{"compound": "MgZnO2", "space_group": "R-3m", "system": "(11-20) surface, 7.6 Å film", "method": "PBE0@PBE", "E_vac − E_VBM [eV]": 6.50}
{"compound": "InP", "system": "slab cut parallel to the (110) plane, ~8 Å thick", "method": "PBE+D4", "E_vac − E_VBM [eV]": 5.22}
{"compound": "ordered In0.4Ga0.6Sb(100) slab", "space_group": "Imm2", "system": "6.7 Å slab", "method": "HSE06", "E_vac − E_VBM [eV]": 5.02}
{"compound": "chalcopyrite InCuSe2(110) slab", "system": "6.2 Å slab", "method": "PBE", "E_vac − E_VBM [eV]": 5.15, "experiment": "InCuSe2 (I-42d): ionisation energy = 5.65 eV (single crystal, (011) face, photoelectron spectroscopy)"}
{"compound": "Mg2STe", "space_group": "P3m1", "system": "(11-20) surface, 6.4 Å film", "method": "LDA", "E_vac − E_VBM [eV]": 5.74}
{"compound": "demicheleite-(I) (BiSI)", "space_group": "Pnma", "system": "(010) surface, 8.3 Å film", "method": "r²SCAN", "E_vac − E_VBM [eV]": 6.29, "experiment": "BiSI (Pnma): ionisation energy = 6.1 eV (approximate, BiOI contamination on sample surface)"}
{"compound": "wurtzite GaP(11-20) slab", "system": "5.8 Å slab", "method": "PBE", "E_vac − E_VBM [eV]": 5.67, "experiment": "GaP (F-43m): ionisation energy = 5.86 eV"}
{"compound": "thortveitite-type Lu2Si2O7(110) slab", "system": "5.3 Å slab", "method": "PBE", "E_vac − E_VBM [eV]": 6.39}
{"compound": "Si-III(001) slab", "system": "hydrogen-terminated film, 13.3 Å thick", "method": "PBE", "E_vac − E_VBM [eV]": 4.24}
{"compound": "SbBr3", "space_group": "C2/m", "system": "ultrathin sheet, 2-layer", "method": "HSE06", "E_vac − E_VBM [eV]": 7.15}
{"compound": "ordered Ga0.75Al0.25N(11-20) slab", "space_group": "P3m1", "system": "7.9 Å slab", "method": "LDA", "E_vac − E_VBM [eV]": 6.08}
{"compound": "ZnCuO2", "system": "slab cut parallel to the (110) plane, ~8 Å thick ({110} of the parent tetragonal lattice), outermost Cu replaced by Ge", "method": "HSE03", "E_vac − E_VBM [eV]": 6.08}
{"compound": "GeSb2Te4", "space_group": "R3m", "system": "ultrathin sheet, number of layers: 1", "method": "r²SCAN", "remark": "doubtful", "E_vac − E_VBM [eV]": 4.68}
{"compound": "cristobalite-type GeO2(001) slab", "space_group": "P41212", "system": "9.1 Å slab", "method": "revPBE+D3", "E_vac − E_VBM [eV]": 7.87}
{"compound": "wurtzite InN(11-20) slab", "space_group": "P63mc", "system": "3.6 Å slab", "method": "B3LYP", "E_vac − E_VBM [eV]": 6.23}
{"compound": "AlGaInN3(010) slab", "space_group": "Cm", "system": "4.9 Å slab", "method": "PBE", "E_vac − E_VBM [eV]": 5.18}